Computed values

- Li2CuSb (F-43m), (331) surface: DFT (r2SCAN) (remark: may be polar) specific surface energy 0.6 J m⁻²
- ErYAl2O6 (Pmc21): DD-RSH-CAM (remark: 4f levels left out) calculated VBM–CBM gap 9.0 eV
- CaTe (F-43m), (210) surface: r2SCAN+rVV10 (remark: perhaps lowered by a distortion) specific surface energy 0.6 J m⁻²
- orthorhombic InCdSbTe (Pca2$_1$): r2SCAN+rVV10 shear modulus G 17 GPa, Young modulus 45 GPa
- orthorhombic ScSI (Pmmn): r2SCAN+rVV10 r2SCAN-BTE κ$_l$ ∥ a at 300 K 6.72 W/m·K, b-axis lattice thermal conductivity at 300 K from the Boltzmann transport equation with r2SCAN 5.11 W/m·K, κ$_{ph}$ ∥ c (300 K, BTE, r2SCAN) 0.70 W/m·K, Λ$_{50}$ at 300 K (phonon BTE, r2SCAN) 16.6 nm, directionally averaged lattice thermal conductivity κ$_l$ at 300 K for a monoisotopic composition (Peierls–Boltzmann equation, r2SCAN) 4.19 W/m·K, four-phonon (4ph) share of scattering among the phonons responsible for heat transport at 300 K from the Peierls–Boltzmann equation in r2SCAN 13.8 %
- (111) orthorhombic V$_2$CeO$_5$ surface (Pbam): DFT (r2SCAN) specific surface energy 1.1 J m⁻²
- rhombohedral AlZnSbTe (R3m): r2SCAN+rVV10 wavenumber of the strongest IR band 325 cm^-1, IR intensity of the strongest mode 333 km/mol per formula unit, volume-normalised total infrared band strength 6.79 km/mol per Å³, strongest IR peak intensity normalized to the sum of all IR intensities 43 %, highest zone-centre vibrational wavenumber excluding the longitudinal-optical (LO) shift 325 cm^-1
- CdI2-type HfTe$_2$: rev-vdW-DF2 net magnetic moment μ 0.0 μB per atom
- beta-B2O3 (Cmc21), temperature: 300: DFT (r2SCAN) κ$_{ph}$ ∥ c (300 K, BTE, r2SCAN) 113.21 W/m·K [experimental value: B2O3 (amorphous): thermal conductivity 0.58 W/(m K) (300 K)]
- tetragonal MgCu$_2$SiTe$_4$ (I-42m): r2SCAN's bands fitted to HSE06's (with spin-orbit coupling) E$_g$ of the adopted band structure in HSE06 with spin-orbit interaction 1.45 eV
- Zr5Al3C (P63/mcm): DFT (r2SCAN) bulk modulus B$_0$ 109 GPa
- KTlBi (C2/m): Ziman's formula (on r2SCAN's electron-phonon coupling, with PBEsol's spin-orbit correction) phonon-limited (1/ρ)(dρ/dT) at T = 300 K 0.337 % per K
- emplectite CuBiS$_2$: DFT (r2SCAN) cell volume per atom 22 Å³ per atom [experimental value: volume 21.81 Å³/atom (diffraction)]
- BeGeAs2 (I-42d), temperature: 300, mass of: Be, mass: 65.4: Boltzmann equation in r2SCAN, with Be's mass set to 65.4 κ$_l$,avg (300 K, BTE, r2SCAN, mass of one element modified) 37.30 W/m·K, r2SCAN Boltzmann-transport lattice thermal conductivity κ$_l$ along the best-conducting direction at 300 K after mass substitution on one element 37.43 W/m·K, smallest principal component of the lattice thermal conductivity tensor at 300 K from the Boltzmann transport equation with r²SCAN and a modified mass for one element 37.05 W/m·K, r2SCAN-BTE phonon thermal conductivity anisotropy factor (highest/lowest direction) at 300 K after changing the atomic mass of one element 1.01, orientationally averaged lattice thermal conductivity κ$_l$ at 300 K with monoisotopic elements and mass substitution on one species (Peierls–Boltzmann equation, r2SCAN) 38.29 W/m·K, average phonon linewidth-to-frequency ratio at 300 K from the r2SCAN Boltzmann transport equation with the mass of one element modified 0.40 %
- tetragonal Zn$_3$MnHf$_4$ (P4/mmm): r2SCAN, for the best-conducting or the mean polarisation (remark: above a zero of ε1 at 0.67 eV that is too damped to count) energy ħω_pl of the lowest plasma resonance (highest-conductivity or mean polarisation) 15.76 eV
- rhombohedral GaGeO$_2$ (R-3m): DFT (r2SCAN) D$_{calc}$ 6.13 g/cm3, ΔE vs. competing phases 183 meV atom⁻¹, cohesive energy (E$_{coh}$) 4.56 eV/atom, electronic density of states at the Fermi level N(E$_F$) 0.10 per eV per atom